Simulation summary

## RbUF<sub>6</sub> [R-3, no. 148]
DFT-PBEsol results
lowest ω<sub>opt</sub>(Γ) (< 0 if imaginary): 58.89 1/cm

## Fe<sub>3</sub>Sn [P6<sub>3</sub>/mmc, no. 194]
HISS results
net spin moment: 2.11 Bohr magnetons per atom
measured: saturation moment per atom 1.7 μB (single crystal, 2 K, SQUID magnetometry)

## In<sub>6</sub>CN<sub>2</sub> [C2/m, no. 12]
vdW-DF3-opt1 results
E<sub>form</sub>: 0.36 eV/atom

## ZnGeP<sub>2</sub> [Pmm2, no. 25]
SevenNet-l3i5 (machine-learned potential) results
mean atomic volume: 20.4 Å^3/atom
measured: ZnGeP2 (I-42d): volume 20.05 Å³/atom (diffraction)

## Pd<sub>2</sub>Ni<sub>3</sub>B<sub>2</sub> [C2/m, no. 12]
PET-OMat-S (machine-learned potential) results
mean atomic volume: 10.5 Å^3/atom

## BaMgBiTaO<sub>6</sub> [F-43m, no. 216]
MACE-MPA-0 (machine-learned potential) results
E<sub>form</sub>: -2.53 eV/atom

## MoSe<sub>2</sub> [P2<sub>1</sub>/m, no. 11], ε<sub>biax</sub> = -2.4% in the (001) plane
HSE06+D3(BJ) results
calculated E<sub>g</sub>: 0.00 eV
measured: unstrained MoSe2 (P63/mmc): band gap 1.1 eV (indirect)

## ZrMnRh<sub>2</sub> [P4/mmm, no. 123]
DFT-r2SCAN results
mean atomic volume: 15.8 Å^3/atom

## MnRu [Pm-3m, no. 221]
DFT-HSE06 results
remark: doubtful
net spin moment: 1.64 Bohr magnetons per atom

## CoRh [Pnma, no. 62], at the lattice parameters of CoNi
OFR2 results
net spin moment: 0.80 Bohr magnetons per atom

## Li<sub>2</sub>Ba<sub>7</sub>Cd<sub>2</sub>P<sub>12</sub>O<sub>40</sub> [P-1, no. 2]
vdW-DF-cx results
calculated E<sub>g</sub>: 4.16 eV

## Rb<sub>6</sub>H<sub>4</sub>ClF [C2/m, no. 12]
DFT-PBEsol results
Voigt–Reuss–Hill shear modulus: 9.09 GPa
modulus of elasticity (Hill average): 22.45 GPa
Voigt-Reuss-Hill Poisson ratio ν<sub>VRH</sub>: 0.234
longitudinal wave speed c<sub>L</sub> in a polycrystal: 2.988 km s⁻¹
shear sound speed (polycrystalline): 1.760 km s⁻¹